Computed values

PBE run on SrCo2O3 (Cmmm), -1.6% biaxial strain in the (010) plane finished: density of states within about 0.2 eV of the Fermi level = 0.853 states/eV per atom, spin polarisation near the Fermi level = -73.40 %, largest spin moment on one atom = 1.182 μB, energy relative to the unstrained cell = 2.339 meV/atom, mean in-plane stress, positive in tension = -1.048 GPa
PBE run on ordered Sn0.25Si0.75O2 (#71), (001)-plane biaxial strain: -2% finished: hole mass (harmonic mean over directions) = 1.408 m_e, energy relative to the unstrained cell = 18.07 meV/atom, mean in-plane stress, positive in tension = -15.93 GPa
optB88-vdW run on ordered Ge1.5Sn1.5N4 (#44) finished: volume = 12.4 Å³ per atom
LDA run on CoRuAs (#129) finished: density = 10.38 g/cm³, mean distance to the nearest neighbour = 2.323 Å, lattice constant a = 3.579 Å, lattice constant c = 5.865 Å, mean distance from the Ru site to its 9 nearest neighbours = 2.628 Å
PBE run on YAgS2 (#166) finished: shear modulus (Hill average) = 12.43 GPa, Young's modulus (Hill average) = 35.03 GPa, Poisson's ratio (Hill average) = 0.409
r2SCAN run on MnMoP2 (#164) finished: density of states within about 0.2 eV of the Fermi level = 0.470 states/eV per atom, mean Fermi velocity = 4.027 10⁵ m/s, spin polarisation near the Fermi level = -4.41 %, largest spin moment on one atom = 2.376 μB
PBE run on Nb4Ta3ZrN8 (#156) finished: volume = 10.9 Å³ per atom
optB86b-vdW run on PaIr3 (Pm-3m) finished: volume = 16.9 Å³ per atom [experiment: volume 16.57 Å³/atom (diffraction)]
MACE-MPA-0 (machine-learned potential) run on NiGeAs (#216) (remark: without LO-TO splitting) finished: top optical phonon = 160 cm⁻¹
PBE+D3(BJ) run on MgH4ZnO4 (P2/m) finished: static permittivity = 8.4
LDA run on Al3Ni2Co (#123), +2% biaxial (001) strain at constant perpendicular cell length finished: net moment = 0.04 μB per atom
PET-OMAD-S (machine-learned potential) run on TaNbLi2Se6 (#148) finished: lowest optical phonon at the zone centre (negative if imaginary) = -56.36 cm⁻¹
r2SCAN run on ordered Ta0.25Nb0.75P (#25), +2.4% biaxial (010) strain at constant perpendicular cell length (remark: doubtful) finished: energy relative to the unstrained cell = 23.55 meV/atom
HSE06 run on SnSiSSe3, 2D sheet, in the SnGeSSe3 lattice (remark: doubtful) finished: ionization potential = 6.54 eV
r2SCAN run on TiSi3O8 (#12) finished: calculated band gap = 2.16 eV
HSE06 run on MgO (#225) finished: calculated band gap = 6.59 eV [experiment: band gap 7.7 eV (direct, optical)]